Crystal	Symmetry	System	measured	Functional	Remark	Ionization potential (IP) [eV]
rhombohedral barium hexafluorogermanate (BaGeF6)	R-3m, #166	(11-20) surface plane, 7.5 Å thin film	-	GGA-PBE	-	9.1
rhombohedral HgSnCO(11-20) surface	R3m, #160	14.5 Å thin film	-	WC	-	5.0
rhombohedral BiSbSTe2	R3m, #160	2D form, 2 layers thick	-	MS2	doubtful	6.0
Sn2Ge2SSe3	Pm	sheet, 1 layer	-	HSE06@PBE	doubtful	4.9
rhombohedral RbO3Br(11-20) surface	R3m, #160	12.3 Å thin film	-	r²SCAN	-	6.9
InGaSSe	P63mc	sheet, 1 layer	-	PBE+D3(BJ)	-	5.9
SrH2	-	(111) film, about 10 Å thick	-	GGA-PBE	-	4.2
trigonal ordered Mg0.25Zn0.75O(11-20) surface	P3m1, #156	4.9 Å thin film	-	vdW-DF-C09	-	5.9
β-NaS	P63/mmc	(11-20) surface, 9.0 Å film	-	LDA	-	4.0
InAlPAs	P3m1	(11-20) surface, 8.2 Å film	-	HSE06@PBE	-	5.7
3R-tungsten disulphide	R3m, #160	2D form, 1 layer thick	WS2 (R3m): ionisation energy = 5.74 eV (film, 1 layer)	PBE0	-	6.4
CrS2	I-42d	(110) surface, 5.4 Å film	-	GGA-PBE	-	5.8